Simulation summary

compound & space group & system & observed & theory & remark & result \\
\hline
FeIr4Rh3 & C2/m & (010) surface, 6.7 Å film & - & optB88-vdW & doubtful & net spin moment 0.34 μB/atom \\
hafnium tantalum niobium germanide Hf2TaNbGe2 & #71 & substitutional Zr impurity at the Hf site, 1/10 substitution & - & PBEsol & - & electronic density of states near the Fermi level (within about 0.4 eV) 0.475 states/eV per atom \\
Pb2OF2 & #137 & - & volume = 19.02 Å³/atom (diffraction) & r²SCAN & - & mean atomic volume 19.2 Å³ per atom \\
Tl2AlGaSe4 & I-42m & - & - & MS0 & - & mean atomic volume 27.0 Å³ per atom \\
lithium barium calcium phosphide Li2BaCaP2 & #164 & - & - & HSE06 & - & computed E_gap 1.37 eV \\
barium bismuth sulfide Ba4Bi2S & #12 & - & - & WC & - & formation energy per atom -1.22 eV atom⁻¹ \\
AlB2-type ScZn2 & - & neutral Sc-site vacancy, supercell of 36 atoms, under scandium-rich conditions & - & LDA & - & defect formation energy 2.80 eV \\
Cs2PdH2 & I4/mmm & - & - & PBEsol & - & elastic constant C11 25.89 GPa; elastic constant C12 12.98 GPa; elastic constant C13 5.01 GPa; elastic constant C33 31.88 GPa; elastic constant C44 -0.14 GPa; shear modulus (VRH average) 4.05 GPa \\
Ba4Ta2O9 & P63/m & Rb substituting for Ba (site 3 of 3), 1 in 8 & - & SOGGA11 & - & net spin magnetization integrated over the cell 1 μB; largest on-site spin moment 0.193 μB \\
tantalum aluminum carbide Ta3Al2C & #213 & - & - & LAK & - & formation energy per atom -0.54 eV atom⁻¹ \\
CrAl12 intermetallic & #204 & (001)-oriented surface, 3.7 Å thick film & - & r²SCAN & doubtful & net spin moment 0.36 μB/atom \\
MoRu2Ni2 intermetallic & #107 & (110)-oriented surface, 3.7 Å thick film & - & SevenNet-0 (machine-learned potential) & - & surface energy γ 2.06 J m⁻² \\
lithium vanadium fluoride LiVF4 & #65 & - & - & PBEsol & - & mean atomic volume 10.8 Å³ per atom \\
barium titanium oxide BaTiO3 & #6 & neutral Ba-site vacancy, relative to the pure elements, supercell of 30 atoms & - & PBEsol & doubtful & defect formation energy 9.10 eV \\
YTi3Pd12 intermetallic & #123 & neutral B in an interstitial position, relative to the pure elements, supercell of 32 atoms & - & TM & doubtful: it includes the strain energy of another functional's geometry & defect formation energy 0.59 eV \\
TiRhCu4 intermetallic & #216 & - & - & HSE06 & - & electronic density of states near the Fermi level (within about 0.4 eV) 0.515 states/eV per atom \\
Pt5PdCu6 & P2/m & - & - & MACE-MPA-0 (machine-learned potential) & - & shear modulus (VRH average) 59.20 GPa; Hill Young's modulus EH 158.6 GPa; ν (Hill average) 0.340; longitudinal wave velocity of the polycrystalline aggregate 4.081 km s⁻¹; shear sound speed (polycrystalline) 2.012 km s⁻¹; Debye temperature from elastic constants 280.1 K \\
SrLaAg10 intermetallic & #47 & neutral La self-interstitial, relative to the pure elements, supercell of 24 atoms & - & HSE06 & doubtful: it includes the strain energy of another functional's geometry & defect formation energy 1.74 eV \\
MgLaCuP2 & P3m1 & (11-20) surface, 8.2 Å film & - & HSE06 & - & computed minimum direct band gap 1.738 eV \\
Tl3CdBi intermetallic & #11 & - & - & r²SCAN & - & mean atomic volume 29.3 Å³ per atom \\
iron oxide Fe2O3 & #167 & - & ordered moment = 4.9 μB (α, for Fe, 4.2 K) & mBEEF & - & spin polarisation near the Fermi level -29.37 %; largest on-site spin moment 3.056 μB \\
Ag5Cu3 intermetallic & #12 & (100)-oriented surface, 13.5 Å thick film & - & LDA & doubtful: it includes the strain energy of another functional's geometry & surface energy γ 1.71 J m⁻² \\
Mn2Pt3Ni5 intermetallic & #123 & - & - & HSE06 & doubtful: it includes the strain energy of another functional's geometry & formation energy per atom -0.22 eV atom⁻¹ \\
ScAgZnAl intermetallic & #216 & (110)-oriented surface, 9.1 Å thick film & - & optPBE-vdW & - & electronic density of states near the Fermi level (within about 0.2 eV) 0.504 states/eV per atom \\
Sn3As2S6 & #147 & (10-11)-oriented surface, 8.8 Å thick film & - & PBEsol & - & ionisation energy 4.79 eV \\
B20 NiSi & #198 & (001)-oriented surface, 4.5 Å thick film & - & LDA & doubtful: it includes the strain energy of another functional's geometry & surface energy γ 1.33 J m⁻² \\
silver zinc tin sulfide Ag2ZnSnS4 & #121 & substitutional Y impurity at the Ag site, 1/8 substitution & - & PBEsol & - & cell length a 5.564 Å; c lattice constant 11.87 Å; doped-site bond distance d_avg, averaged over the 4 nearest neighbours 2.602 Å; lattice volume change on a per-atom basis 3.211 % \\
Ni5AsTe2 & #139 & - & - & HSE06+D3(BJ) & - & electronic density of states near the Fermi level (within about 0.2 eV) 0.393 states/eV per atom \\
MoPd6Al intermetallic & #123 & substitutional W impurity at the Mo site, 1/4 substitution & - & LDA & - & electronic density of states near the Fermi level (within about 0.4 eV) 0.706 states/eV per atom; spin polarisation near the Fermi level 5.92 %; net spin magnetization integrated over the cell 1.27 μB; largest on-site spin moment 0.360 μB \\
yttrium platinum telluride Y2PtTe & - & film, in (11-20) orientation,, thickness ≈ 10 Å, indices referred to the ordered cell, Ir substituted for the outermost Pt & - & r²SCAN & - & electronic density of states near the Fermi level (within about 0.2 eV) 0.582 states/eV per atom \\
NiAs-type SnCu & - & - & - & AM05 & - & electronic density of states near the Fermi level (within about 0.4 eV) 0.342 states/eV per atom \\
Ti3Ni3Ge2Si & P-62m & (10-10) surface, 16.0 Å film & - & LDA & - & E_vac − EF 3.74 eV \\